Simulation summary

1. vacancy-ordered double perovskite rubidium hafnium chloride in Fm-3m: r²SCAN average volume per atom 29.0 Å³ per atom
2. ZnCuCo4S8 (zinc copper cobalt sulfide) in F-43m: PET-OMat-S (machine-learned potential) average volume per atom 15.6 Å³ per atom
3. Na4IrO4 (sodium iridium oxide) in I4/m: PBEsol average volume per atom 13.2 Å³ per atom
4. Ga5As3Sb2 in C2: PBE average volume per atom 26.1 Å³ per atom
5. Hf2N2S in P6_3/mmc: PBE average volume per atom 14.3 Å³ per atom
6. ordered Al0.75Ga0.25As in P-43m: LDA average volume per atom 22.4 Å³ per atom
7. Ir-Ru compound Ir3Ru in Imm2: PBEsol average volume per atom 13.9 Å³ per atom
8. B2 LiHg: MACE-MPA-0 (machine-learned potential) average volume per atom 18.5 Å³ per atom [observed: volume = 17.76 Å³/atom (diffraction)]